Au2MgInSn (No. 187); SCAN; calculated band gap 0.0 eV
Ge5Si2C (No. 156), (0001) in-plane biaxial strain of -1%; DFT (LDA); calculated band gap 0.0 eV
Pd3Sn (No. 221), fixed Ti3Sn cell; DFT (PBEsol); calculated band gap 0.0 eV
YGaInN3 (No. 156), fixed YScInN3 cell; hybrid DFT (HSE06); calculated band gap 2.0 eV
Sn5S9Se (P3m1); HSE06@PBE; calculated band gap 1.4 eV
wurtzite SiGe (P63mc), +2% biaxial strain in the (0001) plane; GW (G0W0 from PBE); calculated band gap 0.7 eV [lab value: Si0.5Ge0.5 (alloy, amorphous): optical gap 1.45 eV (film, hydrogenated a-Si,Ge:H, about 50 at.% Ge, glow discharge, Tauc plot)]
NaAl2P (No. 180); DFT (PBE); calculated band gap 0.0 eV
SnPtS3Se (No. 156), (0001) in-plane biaxial strain of -0.8%; GW (G0W0 from PBE) (remark: doubtful: the step to a band edge, which was taken from another method's bands, may not hold here); calculated band gap 1.1 eV
NaI (Fm-3m); HSEsol; calculated band gap 4.6 eV [lab value: band gap 5.89 eV]
TlBiS2 (No. 194); hybrid DFT (HSE06); calculated band gap 0.8 eV [lab value: TlBiS2 (R-3m): band gap 0.4 eV]
MgZn5Se3Te3 (P3m1); HSEsol; calculated band gap 1.6 eV
TiNbW2Co8 (No. 156), (11-20) in-plane biaxial strain of +2.25%; DFT (PBEsol); calculated band gap 0.0 eV
NaBiO3 (No. 161), fixed NaNbO3 cell; DFT (PBE); calculated band gap 0.9 eV [lab value: unstrained NaBiO3 (R-3): band gap 2.6 eV]
ordered Al0.25In0.25Ga0.5Sb (No. 6), (001) in-plane biaxial strain of +1.6%; DFT (PBE); calculated band gap 0.0 eV
perovskite-type YRh3B, (110) in-plane biaxial strain of +3%; DFT (r2SCAN); calculated band gap 0.0 eV [lab value: unstrained YRh3B (Pm-3m): band gap 0 eV (a metal, no gap)]
Bi2SSeTe, two-dimensional crystal; HSE06@PBE; calculated band gap 1.7 eV
ScCu2InO4 (No. 12); PBE0; calculated band gap 3.3 eV
2H-SnS2, under uniaxial strain of -2% in the [11-20] direction; HSE06@PBE; calculated band gap 2.0 eV [lab value: unstrained SnS2 (P-3m1): band gap 2.2 eV (298 K, direct)]
GeBi2Te4, two-dimensional crystal; HSEsol; calculated band gap 0.7 eV
Y3Sc4N7 (No. 166), R-3m ordering, 14% unlike pairs; HSEsol; calculated band gap 0.8 eV
4H-SiC (No. 186), +2.4% [11-20]/[1-100] shear strain; GW (G0W0 from PBE); calculated band gap 2.9 eV [lab value: unstrained SiC (4H, P63mc): band gap 3.27 eV (indirect)]
ordered Ge0.25Si0.75O2 (No. 5), (001) in-plane biaxial strain of -0.5%; HSE06@PBE; calculated band gap 6.6 eV
ZnGeN2 (No. 160); DFT (LDA); calculated band gap 0.0 eV [lab value: ZnGeN2 (Pna21): band gap 3.2 eV (powder, diffuse reflectance at room temperature)]
HfSiO4 (No. 166); DFT (r2SCAN); calculated band gap 2.2 eV [lab value: HfSiO4 (amorphous): band gap 6.0 eV]